HfSn2 [I4/mcm]
functional: HSE
average volume per atom: 25.7 Å³ per atom

Ti2Cr [Cmcm], -1.5% equibiaxial strain in (001), other strain components zero
functional: r²SCAN
D(E) averaged from about 0.2 eV below to about 0.2 eV above E_F: 1.238 states/eV per atom
strain energy: 6.623 meV/atom
⟨σ_∥⟩ (tension positive): -5.019 GPa

In5GaSe3S3 [P3m1], (0001) biaxial strain, ε = +0.75%
functional: HSE06+D3(BJ)
frequency of the lowest Γ-point optical mode (negative values denote imaginary frequencies): 19.24 cm⁻¹

RbLiTeI6 [P312]
functional: HSE
ΔE_f: -0.80 eV per atom

Ta3W2Nb [P4/mmm]
functional: SG4
average volume per atom: 16.9 Å³ per atom

Sr2PbSnO6 [P21/c]
functional: GGA-PBEsol
frequency of the lowest Γ-point optical mode (negative values denote imaginary frequencies): 77.13 cm⁻¹
⟨ε_∞⟩: 5.476
zero-frequency electronic refractive index (directional average): 2.340

ordered Mg0.25Zn0.75F2 [Immm]
functional: r²SCAN
frequency of the lowest Γ-point optical mode (negative values denote imaginary frequencies): 65.26 cm⁻¹
⟨ε_∞⟩: 2.289
zero-frequency electronic refractive index (directional average): 1.513

tetragonal barium tungsten oxide, at 3 GPa
functional: r²SCAN
total (electronic + ionic) dielectric constant: 8.5
observed: BaWO4 (I41/a) at ambient pressure: static permittivity = 8.4 (powder, microwave permittivity measurement)

La2Fe2Al2C [C2/m]
functional: HSE
average volume per atom: 19.0 Å³ per atom

BeGaAlTe4 [I-4], -0.8% biaxial strain in the (001) plane
functional: HSE
calculated direct band gap: 2.374 eV
strain energy: 0.798 meV/atom
⟨σ_∥⟩ (tension positive): -0.564 GPa

Mg2Rh3In [Cmmm], -2.25% uniaxial strain along [100]
functional: HSE12s
remark: without LO-TO splitting
highest-frequency Γ mode without LO–TO splitting: 320 cm⁻¹

HfTeSe2S2 [P-1]
functional: SCAN
remark: doubtful: it includes the strain energy of another functional's geometry
ΔE_f: -0.81 eV per atom

ScNiZn4 [P-6m2]
functional: HSE
calculated band gap: 0.00 eV

ZrZnGe2 [P4/nmm]
functional: r²SCAN
phonon-limited basal-plane resistivity at 300 K: 19.38 μΩ-cm
c-axis ρ_e-ph at 300 K: 81.36 μΩ-cm
total EPC strength λ: 0.156
mean free path of electrons at 300 K: 18.81 nm

BaNiZnF6 [P312]
functional: TPSS
max. atomic spin moment m_s: 1.710 μ_B

Mg4SnC2Sb [P-6m2]
functional: PET-OMAD-S (machine-learned potential)
elastic stiffness constant C11: 72.34 GPa
elastic stiffness constant C12: 75.81 GPa
elastic stiffness constant C13: 21.04 GPa
elastic stiffness constant C33: 108.3 GPa
elastic stiffness constant C44: 6.18 GPa